First-principles data

PBE gives GeOSe in P4/nmm a V/N of 21 Å³/atom. Experimentally, InN (P63mc) has a C12 of 104 GPa (298 K). Experimentally, InN (P63mc) has a C11 of 225 GPa (film, grazing-incidence inelastic x-ray scattering), a C13 of 108 GPa (film, grazing-incidence inelastic x-ray scattering) and a C33 of 265 GPa (film, grazing-incidence inelastic x-ray scattering). GFN1-xTB (tight binding) predicts that wurtzite InN has a Hill-averaged shear modulus GH of 28.57 GPa, a VRH Young's modulus of 76.25 GPa, a stiffness matrix element C11 of 118.8 GPa, a stiffness matrix element C12 of 56.97 GPa, a stiffness matrix element C13 of 52.35 GPa and a stiffness matrix element C33 of 131.1 GPa. PBE+U predicts that SbNi6PO12 in F-43m has an a of 9.418 Å. As measured, Na4SnO4 (P-1) has a volume of 15.05 Å³/atom (293 K, diffraction). PET-OMAD-S (machine-learned potential) predicts that Na4SnO4 (sodium tin oxide) in P-1 has a V/N of 15 Å³/atom. PET-MAD-S 1.6 (machine-learned potential) predicts that Pb3Sn2Se2Te3 in I4mm (+3% uniaxial strain along [110], other dimensions held) has an E_strain of 8.318 meV per atom and a uniaxial normal stress (compression negative) of 2.629 GPa. revPBE gives LuYO3 (lutetium yttrium oxide) in P3m1 an effective mass of electrons of 0.48 m_e. PBEsol predicts that Ge5Si in P3m1 (under 1.5 GPa) has a V/N of 22 Å³/atom. Experiment gives TaRu (Pm-3m) a = 3.187 Å (diffraction). Experiment gives TaRu (L1_0, P4/mmm) a density of 14.83 g/cm³. r²SCAN predicts that B2 TaRu in Pm-3m has a mass per unit volume of 14.85 g cm⁻³, an avg. NN distance rNN of 2.736 Å, an a of 3.159 Å and an average Ta-site bond length (8 nearest neighbors) of 2.736 Å. PBEsol gives γ′-WCo3 a mass per unit volume of 13.38 g cm⁻³, an avg. NN distance rNN of 2.511 Å, an a of 3.550 Å and an average W-site bond length (12 nearest neighbors) of 2.511 Å. PBEsol predicts that CaAl2ZrO6 (calcium aluminum zirconium oxide) in R32 (under 3 GPa) has an a of 5.187 Å, a unit cell dimension c of 12.44 Å, a mass per unit volume of 4.836 g cm⁻³, an avg. NN distance rNN of 1.924 Å, a shortest Al–neighbor distance in the first coordination shell of 1.844 Å and a longest center-to-vertex distance in the Al coordination polyhedron of 1.914 Å. PBE predicts that Ta3NbC4 (tantalum niobium carbide) in Pmmm (-0.75% uniaxial deformation along [001]) has a V/N of 11 Å³/atom. PBEsol predicts that MnFeNi2 intermetallic in Pmmm (under biaxial strain of -1% in the (001) plane) has a longest center-to-vertex distance in the Mn coordination polyhedron of 2.496 Å and a lattice strain perpendicular to the (001) planes of 0.633 %. GW (G₀W₀@PBE) predicts that In2Ga2SSe3 in P3m1 (+2.4% biaxial strain in the (0001) plane) has a computed minimum direct energy gap of 0.645 eV. MACE-MPA-0 (machine-learned potential) predicts that a sheet of ZnSnO2 (zinc tin oxide) has an enthalpy of formation of -1.2 eV per atom. HSEsol gives HfZrTi2O8 in P-4m2 (-0.8% biaxial strain in the (110) plane) a computed minimum direct energy gap of 3.829 eV. MACE-MPA-0 (machine-learned potential) gives Ba2Sr2Sn3Si5 (barium strontium tin silicide) in Cm a bulk elastic modulus of 45 GPa. Measurements on BaSi2 (P6/mmm) find a volume of 26.87 Å³/atom (diffraction). LDA gives BaSi2 (barium silicide) in P6/mmm a V/N of 24 Å³/atom. r²SCAN gives GaAlN2 in F-43m (remark: doubtful: it includes the strain energy of another functional's geometry) an enthalpy of formation of -1.1 eV per atom. LAK predicts that HfTiIr2Si4 (hafnium titanium iridium silicide) in Pm (under 6 GPa) has a computed Eg of 0.0 eV. r2SCAN+rVV10 gives Ca2SnGeF8 in P4mm (under 2 GPa) a volumetric change of -4.375 %. rev-vdW-DF2 gives ZrTi3O8 (zirconium titanium oxide) in P-4m2 (under biaxial strain of -3.6% in the (110) plane) (remark: doubtful) a mh* (harmonic average over directions) of 1.825 m_e. r²SCAN predicts that SrFe2PbO6 (strontium iron lead oxide) in P4/mmm has a magnetization M of 0.7 μB/atom. PBE+D3(BJ) gives rhombohedral Sb2Se3 a minimum optical phonon frequency ω_min at the Γ point (imaginary modes negative) of 55.06 cm⁻¹. r²SCAN predicts that V6PtSi (vanadium platinum silicide) in Pm-3 (remark: doubtful: it includes the strain energy of another functional's geometry) has an enthalpy of formation of -0.5 eV per atom.